Computed values

Pt (at 15 GPa) was studied in r²SCAN, where its cell volume per atom equals 14.6 Å^3/atom. In experiments on Pt (Fm-3m) at ambient pressure, the volume is 15.08 Å³/atom (diffraction). Within r²SCAN, rock salt LiCl (Fm3̄m, No. 225) is found to have a ΔEf of -2.08 eV per atom. In experiments on LiCl (Fm-3m), the formation enthalpy is -408.6 kJ/mol (298 K). KNaNiF₄ (Fmm2, No. 42) (-0.5% isotropic strain within the (001) plane) was studied in CHGNet 0.3.0 (machine-learned potential), where its strain energy Es equals 0.202 meV per atom and its average in-plane stress (tensile positive) equals -0.463 GPa. Within PBEsol, BaPbHf2O6 (P4/mmm) (+1.5% biaxial strain in the (110) plane) is found to have a perpendicular strain ε⊥ along the (110) normal of -1.080 %. Within WC, LiAsZr₂O₆ (P4/mmm, No. 123) (constrained to the LiSbZr₂O₆ lattice) is found to have a theoretical Eg^dir of 1.051 eV. Within PBE0@PBE, ZrI4 (P-43m) (+2% biaxial strain in the (001) plane) is found to have a theoretical Eg^dir of 4.661 eV. InMnF₄ (P4̄3m, No. 215) was studied in PBEsol (remark: not the ground state), where its net magnetization equals 0.71 μB per atom. LaYAl2O6 (R32) (+0.5% uniaxial strain along [0001]) was studied in HSE06@PBE, where its theoretical Eg^dir equals 6.750 eV.